DFT results

## Mg4Se3S in R3m, Sc on Mg's site
the study of a defect in HSE06 (with r2SCAN+rVV10's lattice and size correction) results
defect's donor level by HSE06, below the conduction-band bottom: 0.60 eV
defect's deepest level by HSE06, from the nearer band edge: 0.60 eV

## trigonal Te in P3121, interstitial Ni
r2SCAN+rVV10, against HSE06's band edges results
defect's donor level, below the conduction-band bottom: 0.57 eV
defect's deepest level, from the nearer band edge: 0.04 eV

## V4Zn2O9 in #15
r2SCAN+U+rVV10 results
remark: the magnetic order is undecided
net magnetic moment: 0.00 μB per atom

## (010) Cu31Ba16TlO32 surface in #12
r2SCAN meta-GGA results
surface energy: 0.64 J/m²

## C22F14 in C2/m
HSE06 hybrid DFT results
calculated least direct gap: 2.97 eV
lab value: C22F14 (P21/c): optical gap = 1.78 eV (film, spectroscopic ellipsometry)

## (10-1) Ga3VN20O56 surface in #5
r2SCAN+rVV10 results
remark: perhaps lowered by a distortion
surface energy: 0.19 J/m²

## Ag2BeSiS4 in I-4
HSE06+D3 results
net magnetic moment: 0.00 μB per atom

## V2CP MAX phase
r2SCAN meta-GGA results
volume: 11.0 Å³ per atom